Calculated properties

When LaLuO3 (lanthanum lutetium oxide) in P3m1 is calculated with r²SCAN, the mean atomic volume is 14.6 Å^3/atom.
When Pb2GeSi5 in Cm is calculated with PBEsol, the formation energy is 0.29 eV atom⁻¹.
When GaFe2P in P21 is calculated with PET-OMat-S (machine-learned potential), the bulk modulus is 153 GPa.
When AlY7N8 in Cm is calculated with r²SCAN, the mean atomic volume is 16.4 Å^3/atom.
When GeP2Se4 in I-4m2 is calculated with PBE, the density is 4.957 g cm⁻³, the average nearest-neighbor distance ⟨dNN⟩ is 2.584 Å, the length of lattice vector a is 5.320 Å, the c-axis lattice parameter is 10.66 Å and the P-site bond length averaged over the 6 nearest neighbours is 2.631 Å.
When ZrZnO2Br2 in P4mm is calculated with PBE+D3(BJ), the electron band mass is 0.43 m₀.
When GeSiN2O in Cm ((001) biaxial strain, ε = -0.5%) is calculated with MACE-MPA-0 (machine-learned potential), the mean atomic volume is 13.0 Å^3/atom.
When Co7Fe3 in Amm2 (biaxially strained by +2% in the (001) plane, cell otherwise fixed) is calculated with EAM (force field), the E(ε) − E(0) is 10.14 meV/atom and the ⟨σ∥⟩ (tension positive) is 6.865 GPa.
We ran LDA on YB3O6 (yttrium metaborate) in Ibam ((100) biaxial strain, ε = -2.4%) and found that its computed band-gap energy is 4.88 eV.
We ran PBE on NbGa3 in I4/mmm and found that its mean atomic volume is 16.3 Å^3/atom. In the lab, it shows a volume of 15.69 Å³/atom (diffraction).
When MnNi in P4/mmm is calculated with BLYP, the density of electronic states g(E) within roughly 0.4 eV on either side of the Fermi level is 0.931 states/eV per atom and the maximum local spin moment is 2.799 Bohr magnetons.
We ran PBE+D3(BJ) on PtZrS4 in P2/m (uniaxial strain ε = +1% along [010]) and found that its mean atomic volume is 19.8 Å^3/atom.